DFT (r2SCAN) run on Cd2MnS3 (P63mc), +3% biaxial strain in the (11-20) plane, other dimensions held (remark: not the ground state; without LO-TO splitting) finished: top zone-centre optical mode = 301 cm-1
DFT-PBEsol run on calcium metavanadate (C2/m, monoclinic) (remark: without LO-TO splitting) finished: top zone-centre optical mode = 999 cm-1 [experiment: highest zone-centre phonon = 958 cm⁻¹ (powder, Raman spectroscopy)]
DFT (r2SCAN) run on ordered Sc₀.₅In₀.₅N (C2/m, monoclinic), under uniaxial strain of +2.4% in the [001] direction finished: lattice parameter a = 10.70 angstrom, unit-cell edge length b = 3.232 angstrom, cell parameter along the c axis = 5.738 angstrom, crystallographic density Dx = 6.363 g/cm^3, mean nearest-neighbour distance = 2.268 angstrom, minimum first-shell distance around N = 2.241 angstrom
DFT (r2SCAN) run on KGaSSe (C2/m, monoclinic) (remark: doubtful: it includes the strain energy of another functional's geometry) finished: E_form = -1.00 eV per atom
LAK run on LaAgPdIn (R3m, rhombohedral) (remark: doubtful: it includes the strain energy of another functional's geometry) finished: E_form = -0.52 eV per atom
DFT (r2SCAN) run on Ta₂PtPd (Cmmm, orthorhombic) finished: E_form = -0.49 eV per atom
hybrid DFT (HSE06) run on YScV₂O₈ (I-4, tetragonal) finished: calculated energy band gap = 4.02 eV
MEAM (force field) run on Pt2Mo-type VNi₂, -0.8% biaxial strain parallel to (001) (remark: doubtful: it relaxed to a cell whose proportions differ from the given one's by over 8%) finished: strain energy = 1.796 meV/atom, mean biaxial stress (tension positive) = -2.980 GPa